Q: What does PBEsol give for ZrTiO4 (space group I-4m2) (+1% uniaxial strain along [110])?
A: The E_strain is 0.504 meV/atom and the σ (uniaxial, tension positive) is 1.343 GPa.

Task: estimate the PBEsol result for Fe3CoB4 (space group Pc).
Answer: magnetic moment per atom 0.52 μB per atom

Task: estimate the PBE result for MgCd₅S₃Te₃ (space group No. 6) (+3.6% biaxial strain parallel to (001)).
Answer: mean in-plane stress σ∥ (positive = tensile) 2.555 GPa

Task: estimate the LAK result for niobium phosphide (NbP) (space group No. 109) (remark: without LO-TO splitting).
Answer: highest phonon wavenumber at q = 0 (without LO–TO splitting) 381 1/cm
In the lab, NbP (I41md) shows a highest zone-centre phonon of 389.2 cm⁻¹ (non-centrosymmetric body-centred tetragonal (NbAs type), single crystal, 300 K, polarized micro-Raman).

Task: estimate the HSE06@PBE result for W₄Se₇S (space group No. 8).
Answer: theoretical band gap 1.25 eV

Q: What does HSE06@PBE give for a sheet of WMoS2Te2?
A: The ionization potential (IP) is 5.18 eV.

Q: What does PBE give for NbTiO₄ (space group No. 14)?
A: The density of states within about 0.4 eV of the Fermi energy is 0.491 states/eV per atom, the spin polarisation near the Fermi level is 22.57 % and the highest spin moment of any atom is 0.295 Bohr magnetons.

Q: What does PBE give for Os₂MgZn₄Ga (space group No. 166)?
A: The density of states within about 0.2 eV of the Fermi energy is 0.398 states/eV per atom.

Task: estimate the PBEsol result for TiIrSi2 (space group P21/m) (+2% biaxial strain in the (001) plane, other dimensions held).
Answer: density of states within about 0.2 eV of the Fermi energy 0.546 states/eV per atom, E_strain 13.99 meV/atom and mean in-plane stress σ∥ (positive = tensile) 7.862 GPa

Q: What does vdW-DF-C09 give for MoReS₂Se₂ (space group No. 156)?
A: The density of states within about 0.2 eV of the Fermi energy is 0.493 states/eV per atom.

Q: What does HSE06@PBE give for Ga₅AlAs₆ (space group No. 8)?
A: The theoretical minimum direct energy gap is 1.014 eV.

Q: What does AM05 give for MgCN2 (space group R-3m)?
A: The V/N is 10.9 Å³ per atom.

Q: What does PBEsol give for MgZn2Te3 (space group Imm2)?
A: The total (electronic + ionic) dielectric constant is 10.2.

Q: What does HSE06@PBE give for InAl₇N₈ (space group No. 156) (using the GaAl₇N₈ cell parameters)?
A: The theoretical minimum direct energy gap is 2.625 eV.

Q: What does PBEsol give for RbNbS₃ (space group No. 38) (remark: without LO-TO splitting)?
A: The highest phonon wavenumber at q = 0 (without LO–TO splitting) is 409 1/cm.

Q: What does PET-OMat-S (machine-learned potential) give for PtNiSi (space group No. 194)?
A: The bulk modulus B is 201 GPa.

Task: estimate the PBE result for Pb₆SnS₇ (space group No. 166) (P = 3 GPa).
Answer: dilatation ΔV/V -4.970 %

Q: What does PBEsol give for silver diphosphide (AgP₂) (space group No. 14)?
A: The cell length a is 6.140 angstrom, the unit-cell parameter b is 5.020 angstrom, the c lattice constant is 7.759 angstrom, the density is 5.146 g/cm3, the mean distance to the closest neighbouring atom is 2.282 angstrom and the cell angle beta (conventional cell) is 113.6 degrees.
In experiments on it, a = 6.217, b = 5.059, c = 7.806 Å (on the paper's own axes) and the density is 5.01 g/cm³.

Q: What does PBEsol give for AuGaPAs (space group Pmm2) (remark: without LO-TO splitting)?
A: The highest phonon wavenumber at q = 0 (without LO–TO splitting) is 357 1/cm.

Q: What does PBE give for Lu2TaNbO8 (space group C2)?
A: The average distance from the Lu site to its 8 nearest neighbors is 2.321 angstrom.

Task: estimate the PBE result for cubic strontium titanate.
Answer: Voigt–Reuss–Hill shear modulus 108.5 GPa, E_VRH 268.5 GPa, second-order elastic constant C11 314.4 GPa, second-order elastic constant C12 98.28 GPa and second-order elastic constant C44 108.8 GPa
Measurements on it find a shear modulus of 116.8 GPa, a Young's modulus of 285 GPa, a C11 of 315.6 GPa (cubic, single crystal, 298 K), a C12 of 102.5 GPa (single crystal, 293 K, ultrasonic) and a C44 of 120.8 GPa (cubic perovskite, single crystal, 295 K, resonant ultrasound spectroscopy).

Q: What does PBEsol give for CuGa₅Se₈ (space group No. 111)?
A: The cell length a is 5.445 angstrom, the c lattice constant is 11.06 angstrom, the density is 5.285 g/cm3 and the mean distance to the closest neighbouring atom is 2.415 angstrom.

Q: What does PBEsol give for Ag2In3 (space group C2/m) (remark: doubtful: the k-mesh, or the interpolation on it, may be too coarse)?
A: The cell length a is 5.756 angstrom, the unit-cell parameter b is 3.211 angstrom, the c lattice constant is 11.56 angstrom, the mean distance to the closest neighbouring atom is 2.891 angstrom, the cell angle beta (conventional cell) is 98.93 degrees and the smallest first-neighbour distance of indium is 2.890 angstrom.

Task: estimate the PBE0 result for BaPbSn₂O₆ (space group No. 38) (using the SrPbSn₂O₆ cell parameters).
Answer: theoretical minimum direct energy gap 3.998 eV